Simulation summary

BaCuCrS3 [P2_1/m] was studied in r2SCAN, where its formation enthalpy equals -1.34 eV per atom.

Au substituting for Pd in MgRh2PdB [P2/m] (1 in 6) was studied in r2SCAN+SOC, where its density of states within about 0.4 eV of the Fermi energy equals 0.708 states/eV per atom.

Within rev-vdW-DF2, neutral Pd on the Ga site in ScPd2AgGa2 [P-3m1] (36-atom cell) is found to have a density of states within about 0.4 eV of the Fermi energy of 0.449 states/eV per atom.

Pt6Cu5Al [Cmmm] was studied in PBEsol, where its formation enthalpy equals -0.34 eV per atom.

Within r2SCAN, CuHg2BS4 [I-4] is found to have a formation enthalpy of -0.33 eV per atom.

Within HSE06, H on the O site (2-fold site) in monoclinic zinc molybdate (1 in 16) is found to have a calculated width of the largest electronic gap close to EF of 2.337 eV, a calculated HOMO-LUMO gap of 2.337 eV and a net μ_spin per cell of 1 Bohr magnetons. In the lab, undoped ZnMoO4 (P2/c) shows a band gap of 3.17 eV (powder, diffuse reflectance).

Within SevenNet-l3i5 (machine-learned potential), AuAg3In [R3m] is found to have an elastic stiffness c44 of 7.76 GPa, an isotropic Poisson ratio (VRH) of 0.452, a polycrystalline P-wave velocity of 2.821 km/s, a shear sound speed (polycrystalline) of 0.834 km/s and an elastic Debye temperature θD of 105.7 K.

CuCo3Al2 [P4/mmm] was studied in HSE12s (remark: doubtful: the cell isn't fully relaxed), where its average volume per atom equals 12.8 Å³/atom.

Zn on the Li site in LiVPO5 [Pnma] (1 in 4) was studied in PBEsol+U, where its net μ_spin per cell equals 5 Bohr magnetons and its largest local spin magnetic moment μ_spin equals 1.399 Bohr magnetons.

Au on the Se site in β-indium monoselenide [P6_3/mmc] (1 in 16) was studied in PET-OMat-S+D3(BJ) (machine-learned potential), where its substitutional energy equals 2.00 eV.

Ti3Al7 [P-1] was studied in PBEsol+DMFT, where its largest local d moment surviving at long times in the paramagnet equals 0.134 Bohr magnetons and its largest unscreened (instantaneous) d-shell local moment equals 1.653 Bohr magnetons.

A sheet of Pt2S3Se [P2_1/m] (2 layers) was studied in HSE06+D3, where its IP equals 5.98 eV.

Within PBEsol, IrRhZnSi (110) [F-43m] (4.2 Å film) is found to have a workfunction of 5.02 eV.

A neutral Zn monovacancy in VRu2Zn [Fm-3m] (32-atom cell, from the pure elements) was studied in N12 (remark: doubtful: it includes the strain energy of another functional's geometry), where its formation energy E_f equals 2.74 eV.

A neutral As monovacancy in Cs2AsTe3 [P2_1/c] (24-atom cell, from the pure elements) was studied in r2SCAN+D3(BJ), where its formation energy E_f equals 0.70 eV.

Within optPBE-vdW, Ba2MgF6 (100) [I4/mmm] (6.0 Å film) is found to have an IP of 7.92 eV.

F on the O site in Cs2MoOCl5 [I4mm] (1 in 4) was studied in r2SCAN, where its net μ_spin per cell equals 5 Bohr magnetons and its largest local spin magnetic moment μ_spin equals 1.195 Bohr magnetons.

Within PBEsol, a (010) film of MgIn3Sn2 (about 14 Å thick (on the ordered crystal's own axes), with Sb for the outermost Sn) is found to have a workfunction of 4.04 eV.

Within BEEF-vdW, K3InBr4 (100) [I4/mmm] (16.3 Å film) is found to have an IP of 4.92 eV.

Neutral In on the P site (next to 1 Al, 2 Ga and 1 In) in In2GaAlP4 [Pc] (32-atom cell, from the pure elements) was studied in r2SCAN+D3(BJ)-ATM, where its formation energy E_f equals 2.88 eV.

Within LDA, Mo2NiAl5 [P4/mmm] is found to have a density of states within about 0.4 eV of the Fermi energy of 0.672 states/eV per atom.

HgAsP [P3m1] was studied in LDA, where its density of states within about 0.2 eV of the Fermi energy equals 0.164 states/eV per atom and its average band velocity magnitude at EF equals 6.424 10⁵ m/s.

Within LDA, Pb on the Bi site (12-fold site) in Ba2GaBi5 [I4mm] (1 in 20) (remark: doubtful: it includes the strain energy of another functional's geometry) is found to have a substitutional energy of 0.09 eV.

HfAgAu7 [Fmm2] was studied in r2SCAN (remark: doubtful: the cell and its end members may not have kept one structure), where its ΔE_mix vs. I4/mmm HfAu8 and I4/mmm HfAg8 equals -21.22 meV atom⁻¹.

TiAl (titanium aluminide) [Pmma] was studied in PBEsol, where its density of states within about 0.4 eV of the Fermi energy equals 0.983 states/eV per atom.

Within r2SCAN, Ta on the Zr site (site 1 of 2) in HfZr4C5 [C2/m] (1 in 12) is found to have a lattice constant a of 5.729 Å, a cell length b of 3.308 Å, a c lattice constant of 13.64 Å, an average of the 6 shortest interatomic distances from the doping site of 2.278 Å and a volumetric strain based on volume per atom of -1.191 %.

Within PBEsol, Ta on the Ti site (3-fold site) in Ti8C5 [R-3m] (1 in 16) is found to have a substitutional energy of 0.22 eV.

Within PET-OMat-S (machine-learned potential), Ir on the Co site (8-fold site) in FeCo4Ga3 [R-3m] (1 in 16) is found to have a substitutional energy of 0.01 eV.

Within PBEsol, NdBiSbO4I [I4/mmm] is found to have a calculated density of 7.730 g cm⁻³, an average nearest-neighbour interatomic distance of 2.360 Å, a lattice constant a of 5.510 Å, a c lattice constant of 18.84 Å, an avg. distance from Bi to its 4 NNs of 2.294 Å and an avg. distance from Sb to its 4 NNs of 2.135 Å.

Within r2SCAN+rVV10, MgZr12Al3 [P4/mmm] is found to have a density of states within about 0.4 eV of the Fermi energy of 0.830 states/eV per atom.

Within PBEsol, Cd4SnS5 (110) [I4/mmm] (10.9 Å film) is found to have a calculated E_gap of 0.00 eV.

N on the O site (site 4 of 4) in ScTaO4 (scandium tantalate) [P2_1] (6.25% N) was studied in PBEsol, where its net μ_spin per cell equals 0.999 Bohr magnetons and its largest local spin magnetic moment μ_spin equals 0.434 Bohr magnetons.